First-principles data

As measured, MgO (Fm-3m) has a volume of 9.34 Å³/atom (diffraction). We ran PET-OMat-S (machine-learned potential) on h-magnesia and found that its V/N is 11 Å^3/atom. When BaGaGeH (P3m1) (+4.5% (11-20) biaxial strain) is calculated with PBE, the V/N is 23 Å^3/atom. Experimentally, InN (P63mc) has a volume of 15.39 Å³/atom (diffraction). When wurtzite indium(III) nitride (P63mc) is calculated with PET-MAD-S 1.6+D3(BJ) (machine-learned potential), the V/N is 15 Å^3/atom. In experiments on unstrained InSb (F-43m), the volume is 34.12 Å³/atom (diffraction). We ran PBE+D4 on zinc-blende indium(III) antimonide (F-43m) (-2% (111) biaxial strain) and found that its V/N is 34 Å^3/atom. In the lab, unstrained Cu (Fm-3m) shows a volume of 11.60 Å³/atom (diffraction). We ran LDA on hcp Cu (P63/mmc) (+1.5% biaxial strain in the (10-10) plane) and found that its V/N is 11 Å^3/atom. Measurements on K2PbO3 (P63/mcm) find a volume of 15.87 Å³/atom (diffraction). When potassium plumbate (Cmcm) is calculated with PBE, the V/N is 20 Å^3/atom. We ran LDA on ordered Sn0.5Ge0.5Te (Pm) and found that its V/N is 29 Å^3/atom. When TiRuPb (P-62m) (at p = 2 GPa) is calculated with PBEsol, the V/N is 18 Å^3/atom. We ran PBE+D3(BJ) on ordered In0.25Ga0.75Se0.75S0.25 (P3m1) (+1% (0001) biaxial strain) and found that its V/N is 25 Å^3/atom. We ran LDA on TiTa3Co8 (P3m1) (+1.5% uniaxial strain along [0001]) and found that its V/N is 12 Å^3/atom. Experimentally, KAlO2 (Pbca) has a volume of 14.35 Å³/atom (300 K, diffraction). When cubic potassium aluminate is calculated with PBE, the V/N is 16 Å^3/atom. When BiMn3F12 (Im-3m) is calculated with PBE+U, the V/N is 17 Å^3/atom. Measurements on MoSi2 (I4/mmm) find a volume of 13.42 Å³/atom (diffraction). When molybdenum disilicide (Fm-3m) is calculated with PBEsol, the V/N is 16 Å^3/atom. We ran r2SCAN on MoRh9 (P-6m2) and found that its V/N is 14 Å^3/atom. We ran PET-MAD-S 1.6+D3(BJ) (machine-learned potential) on Cs4BiTaBr12 (P-3m1) and found that its V/N is 36 Å^3/atom. When InAl2GaSe6 (R3) is calculated with MACE-MPA-0 (machine-learned potential), the V/N is 22 Å^3/atom.